Simulation summary

Na2MnRuO4 (space group P2/m) was studied in r²SCAN+U, where its theoretical band gap equals 0.1 eV. NaBF4 (space group I-42m) was studied in GW (G0W0 from r²SCAN), where its theoretical band gap equals 13.8 eV. caesium metaphosphate (space group P2_12_12_1, #19) was studied in DD-r²SCANH with spin-orbit coupling, where its theoretical band gap equals 9.8 eV. Within r²SCAN+rVV10, Y2MgPtO6 (space group P2_1/c, #14) (NSP calculation) is found to have a theoretical band gap of 2.7 eV. Within GW (G0W0 from r²SCAN), Cs2ScBr5 (space group P4/mmm, #123) is found to have a theoretical band gap of 5.6 eV. Within DD-r²SCANH with spin-orbit coupling, Sr2Bi2O2Se3 (space group C2/m, #12) is found to have a theoretical band gap of 1.4 eV. Within HSE, NaAg2SbS4 (space group I222, #23) is found to have a theoretical band gap of 0.9 eV. Within r²SCAN+U, Li2Co3VO8 (space group R-3m, #166) is found to have a theoretical band gap of 1.2 eV. Within HSE, CsLu2O3(OH) (space group I4mm, #107) is found to have a theoretical band gap of 4.2 eV. diiron trioxide (space group P-31c, #163) was studied in r²SCAN+U, where its theoretical band gap equals 2.0 eV. In the lab, Fe2O3 (α) shows a band gap of 2.2 eV (300 K, indirect). Within r²SCAN, ZrCo4P2 (space group P4_2/mnm, #136) is found to have a theoretical band gap of 0.0 eV. Within HSE, Ti7C4O6 (space group R-3m, #166) is found to have a theoretical band gap of 0.0 eV. Within HSE, ScAl(SH)2S2 (space group P1) is found to have a theoretical band gap of 3.5 eV. Within r²SCAN+rVV10, Bi2AuO2I3 (space group P4/nmm, #129) is found to have a theoretical band gap of 0.7 eV. Within r²SCAN+rVV10, CuGa2Se3Cl (space group Cm, #8) is found to have a theoretical band gap of 0.9 eV. Bi2Sn5I10 (space group R-3m, #166) was studied in HSE, where its theoretical band gap equals 0.6 eV. diamond cubic elemental silicon (space group Fd-3m, #227) was studied in r²SCAN, where its theoretical band gap equals 0.8 eV. Experiment gives Si (Fd-3m) a band gap of 1.11 eV (cubic). Na3ScO2(N3)2 (space group C2/m, #12) was studied in HSE, where its theoretical band gap equals 4.8 eV. Within GW (G0W0 from r²SCAN), Ag3TaS4 (space group P-43m, #215) (start: r²SCAN) is found to have a theoretical band gap of 2.9 eV. Within GGA-PBE, FeCo2P2 (space group C2/m, #12) is found to have a theoretical band gap of 0.0 eV. BaLaRh4Si4 (space group Cmmm, #65) was studied in r²SCAN, where its theoretical band gap equals 0.0 eV. Within GW (G0W0 from r²SCAN), inverse perovskite lithium strontium hydride (space group Pm-3m, #221) is found to have a theoretical band gap of 3.9 eV. Within HSE, CaGa2Te4 (space group I-4, #82) is found to have a theoretical band gap of 2.3 eV. Cu3PtTe2I3 (space group P3m1, #156) was studied in HSE06 with spin-orbit coupling, where its theoretical band gap equals 0.5 eV. Within r²SCAN, LiAg2Se2 (space group P-3m1, #164) is found to have a theoretical band gap of 0.0 eV. orthorhombic barium difluoride (space group Pnma, #62) was studied in HSE, where its theoretical band gap equals 9.1 eV. Experiment gives BaF2 (Fm-3m) a band gap of 10.5 eV. Within HSE, YCuTe2 (space group P3m1, #156) is found to have a theoretical band gap of 1.2 eV. Measurements on YCuTe2 (low-temperature trigonal, P-3m1) find a band gap of 0.6 eV (ceramic). Within r²SCAN, BaSr2Zn3Sn3 (space group P-6m2, #187) is found to have a theoretical band gap of 0.0 eV. Within r²SCAN+rVV10, TaReO6 (space group C2/m, #12) is found to have a theoretical band gap of 1.9 eV. Within r²SCAN, GaTiF6 (space group R-3, #148) is found to have a theoretical band gap of 0.9 eV. Na3LiBe4F12 (space group Ia-3, #206) was studied in HSE, where its theoretical band gap equals 10.3 eV. RbSrCaCl5 (space group Fmmm) was studied in r²SCAN+rVV10, where its theoretical band gap equals 5.6 eV.